DFT results

At the MACE-MPA-0+D3(BJ) (machine-learned potential) level, MgZnGeO₄ (space group Cm) shows a bulk modulus of 149 GPa. According to r²SCAN, ordered Sr₂Zn₀.₅Cd₀.₅Sn₂OS₆ (space group P4̄) has a bulk modulus of 43 GPa. According to r²SCAN, Li₂CaMgI₆ (space group R3) has a bulk modulus of 22 GPa. According to SevenNet-0 (machine-learned potential), Cs₃NiO₂ (space group P4₂/mnm) has a bulk modulus of 18 GPa. At the MACE-MPA-0 (machine-learned potential) level, Cu₂CdGeSe₂Te₂ (space group C2) shows a bulk modulus of 46 GPa. At the r²SCAN level, CaC₂-II (space group C2/c) (in the unit cell of EuC₂) shows a bulk modulus of 43 GPa. Experimentally, CaC2 (CaC2-I, tetragonal, I4/mmm) has a bulk modulus of 62 GPa (powder, in situ high-pressure XRD). According to r²SCAN, HfZrNiCo (space group F4̄3m) (in the unit cell of HfZrRuCo) has a bulk modulus of 124 GPa. At the PBEsol level, In₆Ga₂N (space group Fm3̄m) (in the unit cell of Sc₆Ga₂N) shows a bulk modulus of 123 GPa.